DFT results

ZrWNbC3 (P3m1, no. 156) by r2SCAN -> DOS within ~0.2 eV of E_F 0.344 states/eV per atom
MgCdZn2O4 (Amm2, no. 38), +2.4% (001) biaxial strain, out-of-plane dimension fixed by PBE -> lowest optical phonon frequency at Γ (imaginary shown as negative) 63.14 cm-1
CuGe2SnO5 (P3m1, no. 156), +0.5% equibiaxial strain in (0001) by rev-vdW-DF2 -> net spin moment 0.03 Bohr magnetons per atom
BiRuO3 (R3c, no. 161) by SevenNet-l3i5 (machine-learned potential) -> volume per atom 12.8 Å3/atom
AgAuF4 (I4/mcm, no. 140), +2% (001) biaxial strain, out-of-plane dimension fixed by r2SCAN -> calculated minimum direct band gap 1.250 eV
AgCuS (Cmcm), -1.2% uniaxial strain along [100] by PET-OMAD-S (machine-learned potential) -> volume per atom 17.6 Å3/atom; vs measured: unstrained AgCuS (Cmcm): volume = 18.00 Å³/atom (diffraction)
Sc4CdPb (P-6m2) by SevenNet-0 (machine-learned potential) -> lowest optical phonon frequency at Γ (imaginary shown as negative) 26.41 cm-1
PbGeSSe (Pmn21, no. 31) by LDA -> heat of formation -0.40 eV per atom
ordered HfSe0.75S1.25 (Cm, no. 8) by LDA -> calculated minimum direct band gap 0.627 eV
rock-salt MgS by GW (G0W0 from PBE) -> calculated electronic band gap 4.17 eV
Ta3MoSe8, 2D sheet by LDA -> DOS within ~0.2 eV of E_F 0.233 states/eV per atom
ordered In0.8Al0.2As (R3m, no. 160), +1.5% [0001]/[1-100] shear strain by r2SCAN -> energy difference ΔE with respect to the unstrained lattice 0.523 meV per atom, stress in shear 0.406 GPa
ScAl4BN6 (P3m1, no. 156), constrained to the GaAl4BN6 lattice by optB88-vdW -> calculated electronic band gap 2.79 eV
TiMo (Cmmm) by optB88-vdW -> volume per atom 15.8 Å3/atom
ThOs2B2 (Fddd, no. 70) by r2SCAN -> longest B–neighbour distance in the first coordination sphere 2.168 angstrom
Ga3As2Sb (F222, no. 22), Imm2 ordered phase by PBEsol -> calculated electronic band gap 0.00 eV
Al2TaNbO8 (Cm) by LDA (remark: doubtful: it includes the strain energy of another functional's geometry) -> heat of formation -3.24 eV per atom
1T'-TaTe2 (C2/m, no. 12) by r2SCAN+D3(BJ) -> lattice parameter along the a axis 14.81 angstrom, unit-cell edge length b 3.662 angstrom, c lattice constant 9.443 angstrom, calculated density 9.103 g cm⁻³, avg. NN distance r_NN 2.736 angstrom, angle β between the conventional lattice vectors a and c 111.2 °; vs measured: a = 14.76, b = 3.63, c = 9.32 Å (X-ray diffraction at room temperature, on the paper's own axes), density = 9.4 g/cm³
AlCu (P4/mmm), +1.5% biaxial strain in the (001) plane by PBEsol -> volume per atom 13.2 Å3/atom; vs measured: unstrained AlCu (C2/m): volume = 14.03 Å³/atom (diffraction)
CaV2B2O7 (R-3c, no. 167) by PBE+U -> volume per atom 15.0 Å3/atom
W2Re2SeTe7 (Pm, no. 6) by optB88-vdW -> heat of formation 0.02 eV per atom
SiO2 (P6222, no. 180), -1% uniaxial deformation along [11-20] by PBE0@PBE -> calculated minimum direct band gap 8.315 eV; vs measured: unstrained SiO2 (P42/mnm): optical gap = 8.75 eV (single crystal, 290 K, optical absorption threshold)
W3NbS7Se (P3m1, no. 156), +1% equibiaxial strain in (0001) by PBE+D3(BJ) (remark: doubtful) -> DOS within ~0.4 eV of E_F 0.191 states/eV per atom
CdZnS2 (P3m1) by PBE+D3(BJ) -> volume per atom 22.5 Å3/atom